* Ta₃Nb₂Bi (space group #65): HSE06 volume 18.8 Å^3/atom
* CdHg₂S₃ (space group #9): LDA (remark: doubtful: it includes the strain energy of another functional's geometry) E_f -0.53 eV atom⁻¹
* MgLi2SnSe3Te (space group Cm): PBEsol (remark: without LO-TO splitting) highest optical phonon frequency at Γ 354 cm^-1
* SnSi₇ (space group #38), +0.75% uniaxial strain parallel to [001]: r²SCAN volume 21.8 Å^3/atom
* WO3 (space group Pm-3m), +6.75% shear strain between [001] and [110]: LDA calculated lowest direct bandgap 1.408 eV; vs expt.: unstrained WO3 (P21/c): smallest direct gap = 3.5 eV (direct optical gap, photoelectrochemical)
* CsCl-type CsI (space group #221): r2SCANh calculated band-gap energy 5.02 eV; vs expt.: band gap = 6.4 eV (B2 (CsCl type), at zero pressure)
* SrPb₃S₄ (space group #221): LDA incompressibility 64 GPa
* Ca₂AuIn (space group #123): r²SCAN (remark: doubtful: the k-mesh, or the interpolation on it, may be too coarse) lattice parameter along the a axis 3.637 Å, c-axis lattice parameter 7.842 Å
* CsCl-type RuZr: HSEsol volume 16.8 Å^3/atom; vs expt.: volume = 17.21 Å³/atom (diffraction)
* Sc₂PdAu (space group #123): PET-OMAD-S (machine-learned potential) frequency of the lowest Γ-point optical mode (negative values denote imaginary frequencies) 76.51 cm^-1
* WGa (space group Cmcm): HSE06 volume 15.1 Å^3/atom
* HfAs (space group #129): r²SCAN (remark: doubtful; without LO-TO splitting) highest optical phonon frequency at Γ 230 cm^-1